We ran HSE on InY3S6 (#58) and found that its volume is 21.2 Å³/atom. When the (0001) facet of hexagonal Dy2O3 is calculated with r2SCAN+rVV10, the surface energy is 1.21 J/m2. We ran r²SCAN on AlAgSiTe4 (#82) and found that its net moment is 0.00 μB/atom. We ran r2SCAN+U on the (10-13) facet of CoLi2O2F (#164) (ISPIN = 1) and found that its surface energy is 1.27 J/m2. We ran G₀W₀@r2SCAN on Be2Cu (#70) and found that its lifetime of electrons at 2 eV by G0W0 is 18.2 fs, its inelastic mean free path of electrons at 2 eV by G0W0 is 13.6 nm, its inelastic mean free path of electrons at 5 eV by G0W0 is 3.6 nm, its lifetime of holes at 2 eV by G0W0 is 12.5 fs and its inelastic mean free path of holes at 2 eV by G0W0 is 8.3 nm. We ran r²SCAN on Ti2CSb (#194) and found that its bulk modulus is 146 GPa. We ran r²SCAN on Ruddlesden-Popper ZrBa2O4 and found that its lattice thermal conductivity in r2SCAN at 300 K in the best direction is 3.92 W/(m K). We ran r²SCAN on NaGeSbTe3 (#156) and found that its bulk modulus is 34 GPa. We ran r2SCAN+rVV10 on ReAlGe (I4mm) and found that its lattice thermal conductivity in its best direction at 300 K by the Boltzmann equation in r2SCAN is 23.03 W/(m K). When chalcopyrite MgGeP2 (temperature: 300, bands: hse06, carriers: holes, doping: 19) is calculated with phonons at Γ and the response to a field (r2SCAN), the static permittivity, as AMSET was given it is 10.6 and the polar phonon's effective energy is 49 meV. We ran r²SCAN on the (110) facet of Sn3PtSr (#107) and found that its surface energy is 0.68 J/m2. We ran a Pourbaix diagram (r2SCAN, with tabulated energies of ions and oxides) on GaSc4S3 (#139) (pH: 7) and found that its driving force to decompose in water at pH 7 and 1.23 V is 6.02 eV per atom, its share of its atoms other than O and H that dissolve or leave as gas at pH 7 and 1.23 V is 38 % and its volume of the solids with oxygen that it turns into at pH 7 and 1.23 V, over its own is 1.0. When InNaS2 (#122) is calculated with AMSET without the carriers' screening of phonons (r2SCAN's bands fitted to HSE06's, with spin-orbit coupling), the share of polar phonons in the pure crystal's scattering of electrons at 900 K is 86 %, the ratio of the best axis's peak power factor with electrons at 900 K by AMSET to the worst axis's at that doping is 1.1, the peak power factor with electrons at 900 K by AMSET along the best axis is 2.8 μW/(cm K²), the conductivity with 10¹⁹ electrons per cm³ at 900 K by AMSET is 22 S/cm and the mobility with 10¹⁹ electrons per cm³ at 900 K by AMSET is 14 cm²/(V s). When Nd2SiP (#63) is calculated with HSE (remark: 4f levels left out), the computed band gap is 0.00 eV. When LuAlB2O6 (#148) is calculated with HSE, the computed least direct gap is 7.89 eV, the density is 5.58 g/cm³ and the energy above competing phases is 16 meV/atom. We ran r2SCAN+U+rVV10 on the (110) facet of Mn2Li2Si2O7 (#40) and found that its surface energy is 1.19 J/m2. We ran r²SCAN on the (210) facet of Mn4CdSe8 (#216) and found that its work function is 5.46 eV. When AlMg2CuSe4 (#121) is calculated with AMSET without the carriers' screening of phonons (r2SCAN's bands fitted to HSE06's, with spin-orbit coupling), the share of polar phonons in the pure crystal's scattering of electrons at 600 K is 95 %, the ratio of the best axis's peak power factor with electrons at 600 K by AMSET to the worst axis's at that doping is 1.0, the peak power factor with electrons at 600 K by AMSET along the best axis is 4.4 μW/(cm K²), the conductivity with 10¹⁹ electrons per cm³ at 600 K by AMSET is 120 S/cm and the mobility with 10¹⁹ electrons per cm³ at 600 K by AMSET is 75 cm²/(V s). When Ca2ZnN2 (I4/mmm) is calculated with r²SCAN (remark: without LO-TO splitting), the top optical phonon is 690 cm-1. When Nb2LiO5 (#1) is calculated with HSE, the largest atomic moment is 0.41 μB, the magnetisation is 0.00 T and the lead of parallel spins over the best other order is -9 meV per magnetic atom. When Mg2HgTe3 (Cc) is calculated with r2SCAN+rVV10, the net moment is 0.00 μB/atom. When HfBa4O6 (#167) is calculated with r²SCAN, the lattice thermal conductivity in its best direction at 300 K by the Boltzmann equation in r2SCAN is 2.97 W/(m K). When the (001) facet of InAsSe (#62) is calculated with r²SCAN, the ionization energy is 5.45 eV. We ran r²SCAN on Cs2SiB4O9 (C2) (remark: without LO-TO splitting) and found that its top optical phonon is 1410 cm-1. When CrGdF6 (#148) is calculated with r2SCAN+U, the bulk modulus is 11 GPa. When LaNbSi (P4/nmm) is calculated with r²SCAN, the ratio of the second-greatest to the greatest of the three principal plasma energies is 1, the share of sunlight that a flat surface absorbs is 45 %, the transmittance of daylight through a film 10 nm thick is 20 %, the plasmonic quality −ε1/ε2 at 633 nm is 0.00, the reflectance at 633 nm is 55 % and the contrast of the reflectance between polarisations at 633 nm is 7 points. When GaAg2BS4 (#82) is calculated with r2SCAN0, the computed band gap is 3.89 eV. We ran HSE on ordered Mg0.25Zn0.75Te (#121) and found that its computed least direct gap is 2.39 eV and its computed band gap with spin-orbit coupling is 2.09 eV. Measurements on Mg0.25Zn0.75Te (alloy, F-43m) find a band gap of 2.4 eV (UV-vis-NIR transmittance). We ran r²SCAN on Sn3Ca (#221) and found that its shear modulus is 26 GPa and its Young's modulus is 67 GPa. When the (11-3) facet of BiLaCaSrO6 (#7) is calculated with r²SCAN, the surface energy is 1.07 J/m2. When ZrHf4N6 (#12) (gap: HSE06) is calculated with an index that was given by hand (remark: with an index that was given by hand), the mask's difference in best focus between two pitches is 12.9 nm, the thickness for an optical density of 3 at 193 nm is 142 nm, the contrast of the mask's dense lines is 99.9 %, the film's refractive index n at 193 nm is 2.66 and the film's extinction coefficient k at 193 nm is 0.72. We ran r²SCAN on the (01-15) facet of Sc4BS3 (#166) and found that its work function is 2.89 eV.